First-principles data

Ti2CN (R-3m, no. 166) by DFT (PBEsol) => DOS near E_F (about ±0.2 eV) 0.324 states/eV per atom, average Fermi velocity 6.104 10⁵ m/s
HfGeSi2N4O2 (P1) by DFT (PBE) (remark: doubtful) => electron effective mass m* 0.52 m_0
NaLiH2 (P4/mmm) by DFT (PBE) (remark: doubtful: it includes the strain energy of another functional's geometry) => mixing energy relative to LiH and NaH in the Fm-3m structure 66.38 meV per atom
HfSSe (Cm), sheet, 2 layers by HSE06@PBE => electron affinity (EA) 4.70 eV
YSc2AlN4 (C2/m), (010) surface, 4.8 Å film by DFT (PBE) => theoretical electronic band gap 0.54 eV
TiHfN2 (P4/mmm, no. 123), Sc_Ti, 1-in-8 replacement by optB88-vdW => DOS near E_F (about ±0.4 eV) 0.378 states/eV per atom
Al3Ga2ScN6 (C2/m, no. 12), (010) surface, thickness t = 8.9 Å by DFT (PBE) => E_surf 2.51 J m-2
Zn3Cd2O5 (Imm2, no. 44) by DFT (PBEsol) => formation energy from the elements -1.28 eV atom⁻¹
TaHfSi2 (R-3m, no. 166), (11-20) surface, thickness t = 7.3 Å by DFT (PBE) (remark: doubtful: it includes the strain energy of another functional's geometry) => E_surf 1.88 J m-2
KLaRuO4 (I4mm), under +3% of biaxial strain in the (001) plane by DFT (r2SCAN) => DOS near E_F (about ±0.4 eV) 0.668 states/eV per atom
delafossite ScCuO2 (R-3m, no. 166), (10-10) surface, thickness t = 4.6 Å by DFT (PBEsol) => average nearest-neighbour interatomic distance 1.877 angstrom, distance between the top and bottom atomic planes of the slab 5.536 angstrom, minimum atomic pair distance r_min 1.797 angstrom
In4Sb3As (P-43m) by r2SCAN+D4 => volume per atom 33.1 A^3/atom
MoV2O8, Hf_V (site 2 of 2) in a sheet, 1-in-6 replacement by DFT (PBE) (remark: doubtful) => energy of substitution 0.01 eV
FePt, (110) thin film, approximately 8 Å thick, with Mn on the outermost Fe sites by DFT (PBEsol) => theoretical electronic band gap 0.00 eV
CuLi2O2 (Immm, no. 71), (010) surface, thickness t = 5.6 Å by DFT (r2SCAN) => electron affinity (EA) 3.09 eV
BiAgS2 (R-3m, no. 166) by PET-OMat-S (machine-learned potential) => volume per atom 22.6 A^3/atom; vs experiment: BiAgS2 (P-3m1): volume 22.79 Å³/atom (diffraction)
Co2MnSi, (110) thin film, thickness t ≈ 8 Å by DFT (r2SCAN) => workfunction 4.63 eV
Ga3PBi2 (Imm2, no. 44), (100) surface, thickness t = 4.2 Å by r2SCAN+SOC => electron affinity (EA) 3.62 eV
BiTeCl (P63mc, no. 186), Se_Cl, 1-in-8 replacement by optB88-vdW (remark: doubtful: the moment doesn't fit the electron count, so bands are partly filled on this k-mesh) => total magnetization of the cell 0.810 Bohr magnetons, maximum site-projected spin moment 0.280 Bohr magnetons
NaCl-type BaS, neutral Li_i, periodic cell with 32 atoms by PBE0 (remark: doubtful) => total magnetization of the cell 1 Bohr magnetons
HgSiCSe (R3m, no. 160), 2D form, number of layers: 1 by PBE+rVV10L => DOS near E_F (about ±0.2 eV) 0.425 states/eV per atom
Mg4SeTe3 (Cm, no. 8), neutral Cu_i, periodic cell with 32 atoms by SCAN => theoretical E_gap (HOMO-LUMO) 0.021 eV
AlCuSe2 (Amm2, no. 38), 2D form, number of layers: 1 by DFT (PBE) (remark: doubtful) => workfunction 4.25 eV
SnSTe (P3m1), sheet, 3 layers by DFT-LDA (remark: doubtful) => workfunction 5.71 eV
In3PAs2 (I-4m2), neutral As vacancy, under -1.5% of biaxial strain in the (001) plane, 30-atom cell by DFT (PBEsol) => theoretical E_gap (HOMO-LUMO) 0.000 eV, theoretical widest gap in the density of states around E_F 0.249 eV; vs experiment: undoped In3PAs2 (alloy, F-43m): band gap 0.7 eV (0 K, transmission edge and photoluminescence)
PtTiSe4 (P-3m1, no. 164), Sb_Ti, 1-in-4 replacement by rev-vdW-DF2 => DOS near E_F (about ±0.4 eV) 0.248 states/eV per atom
SnSi2Ge3 (P3m1), neutral Sn vacancy, 24-atom cell by DFT (r2SCAN) => DOS near E_F (about ±0.4 eV) 0.221 states/eV per atom
ZnMnS2, (110) thin film, ~7 Å thick ({100} of the parent cubic lattice) by DFT-LDA => theoretical electronic band gap 0.00 eV
HgCd5S3Te2Se (Pm, no. 6) by Stillinger-Weber (force field) => isotropic aggregate V_S 2.165 km s⁻¹, Debye temperature from elastic constants 236.2 K
CdBe5O6 (Cm, no. 8), neutral Va_Be (site 3 of 5), periodic cell with 36 atoms by DFT-LDA => total magnetization of the cell 2 Bohr magnetons, maximum site-projected spin moment 0.354 Bohr magnetons
K, (001) thin film, thickness t ≈ 8 Å by DFT (PBEsol) => DOS near E_F (about ±0.2 eV) 0.899 states/eV per atom
TiN (P63/mmc), Cl substituting for N, 1 in 18 by DFT (PBE) => DOS near E_F (about ±0.4 eV) 0.413 states/eV per atom